First-principles data

Within r2SCAN+U, CsCoF4 in P-62m is found to have an E_f of -2.52 eV per atom.

Na4SiSe2S2 in P21212 was studied in GGA-PBE, where its net spin moment equals 0.00 Bohr magnetons per atom.

AuScO2 in R-3m was studied in GGA-PBEsol, where its ρ equals 8.40 g/cm3.

MgNa₂Se₂ in No. 72 was studied in HSE, where its calculated band gap E_g equals 3.07 eV.

Within r²SCAN, AgTl₂SbSe₄ in No. 121 is found to have a volume per atom of 28.7 Å^3/atom.

Within r²SCAN, GaBP₂O₈ in No. 154 is found to have an E_f of -2.36 eV per atom.

Within r²SCAN, Lu2In in Pnma is found to have a bulk modulus B of 58 GPa.

Within r2SCAN+rVV10, TaK₃Se₄ in No. 217 is found to have an E_f of -1.30 eV per atom.

CoVSiO5 in Cc was studied in r2SCAN+U, where its ρ equals 4.05 g/cm3.

MoTeS in No. 11 was studied in r2SCAN+D4, where its ρ equals 6.27 g/cm3, its E_compound − E_competing phases equals 19 meV/atom and its N(E_F) equals 0.35 per eV per atom.

Within r²SCAN, Sr2CrRuO6 in P4/mbm is found to have an E_f of -2.40 eV per atom.

Within r²SCAN, Be₂Ru in No. 194 is found to have an E_f of -0.34 eV per atom.

Co₉Se₈ in No. 225 was studied in r2SCAN+rVV10, where its spin polarization ratio at the Fermi energy (absolute value) equals 6 %.

Within r²SCAN, RhP2O7 in P21 is found to have a volume per atom of 12.6 Å^3/atom.

H₃₀Si₁₄C₆O₂₅ in No. 148 was studied in r2SCAN+rVV10, where its volume per atom equals 15.0 Å^3/atom.

B19 MoRh in Pmma was studied in r²SCAN, where its net spin moment equals 0.00 Bohr magnetons per atom.

Within r2SCAN+U, Cr₂BiO₆ in No. 162 is found to have a net spin moment of 0.34 Bohr magnetons per atom.

Within r2SCAN+U, Co₂KO₃ in No. 4 is found to have a ρ of 4.05 g/cm3.

Within r²SCAN, PtUAs in No. 194 is found to have a ρ of 13.39 g/cm3, an E_compound − E_competing phases of 8 meV/atom and a N(E_F) of 0.86 per eV per atom.

Experiment gives Cs2SnI6 (Fm-3m) a volume of 43.67 Å³/atom (293 K, diffraction). Within GGA-PBE, cesium hexaiodostannate double perovskite is found to have a volume per atom of 48.5 Å^3/atom.

Within GGA-PBE, Cr₂CdO₅ in No. 15 is found to have a ρ of 5.11 g/cm3, a cohesive energy of 4.73 eV per atom and a N(E_F) of 0.22 per eV per atom.

Within r2SCAN+rVV10, Mn₄RbAsTe₃ in No. 38 is found to have a calculated band gap E_g of 1.28 eV.

Within r²SCAN, Ba2LuOsO6 in Fm-3m is found to have a ρ of 8.55 g/cm3 and a cohesive energy of 6.14 eV per atom.

ZnRuCe in No. 62 was studied in r²SCAN, where its volume per atom equals 18.8 Å^3/atom.

AlLiC in No. 216 was studied in HSE, where its E_f equals -0.17 eV per atom.

Within r2SCAN+D4, claudetite II (arsenic(III) oxide) is found to have a net spin moment of 0.00 Bohr magnetons per atom.

PtK₂Se₂ in No. 71 was studied in GGA-PBE, where its E_f equals -0.92 eV per atom.

RhSbO₄ in No. 109 was studied in HSE, where its calculated direct band gap equals 2.18 eV.

Within r²SCAN, PtUSi in No. 63 is found to have a volume per atom of 20.0 Å^3/atom.

SrLu2O4 in P2/m was studied in HSE, where its E_f equals -3.29 eV per atom.

Within HSE06+D3, TiOI₂ in No. 44 is found to have a volume per atom of 25.0 Å^3/atom.

Within r²SCAN, TiCuGa in P63/mmc (no spin) is found to have a bulk modulus B of 138 GPa.